Calculated properties

HSE06@PBE run on CsI (#225) finished: theoretical direct band gap = 4.759 eV [experiment: CsI (Pm-3m): band gap 6.0 eV]
PBE+D3(BJ) run on MoSeTe (Pmma), sheet, 1 layer finished: theoretical direct band gap = 1.233 eV
HSE03 run on wurtzite MgO (P63mc), (10-10) surface, 8.6 Å film finished: theoretical direct band gap = 4.220 eV [experiment: bulk MgO (magnesia, Fm-3m): band gap 7.8 eV]
r2SCAN meta-GGA run on In5As3Sb2 (#119), (1 0 0) face, 6.7 Å film finished: theoretical direct band gap = 0.792 eV [experiment: InAs0.6Sb0.4 (random alloy without CuPt ordering, F-43m): band gap 0.12 eV (film, 13 K, photoluminescence)]
PBE0@PBE run on CdZnS2 (#156), (11-20) face, 7.9 Å film finished: theoretical direct band gap = 3.948 eV
LAK run on InGaAsSb (#156) finished: theoretical direct band gap = 0.273 eV
r2SCAN meta-GGA run on beta-NaS (#194), (11-20) face, 11.2 Å film finished: theoretical direct band gap = 1.619 eV
HSE06@PBE run on InAlP2 (#156), (11-20) face, 10.0 Å film finished: theoretical direct band gap = 2.509 eV [experiment: Al0.5In0.5P (alloy, F-43m): smallest direct gap 2.69 eV (film, 5 K)]
HSE06@PBE run on La2O2Se (#164), (11-20) face, 6.1 Å film finished: theoretical direct band gap = 3.170 eV
RPBE run on ZnCl2 (#33) finished: theoretical direct band gap = 4.326 eV
HSEsol run on tetradymite-type Sb2SeTe2 (R-3m), sheet, 1 layer finished: theoretical direct band gap = 1.228 eV [experiment: bulk Sb2SeTe2 (R-3m): band gap 0.34 eV (296 K, optical transmission)]
r2SCAN meta-GGA run on In4GaSb5 (Imm2), (100) surface, 6.8 Å film finished: theoretical direct band gap = 0.467 eV [experiment: bulk Ga0.2In0.8Sb (alloy, F-43m): band gap 0.23 eV (polycrystal, 300 K, electrical and optical)]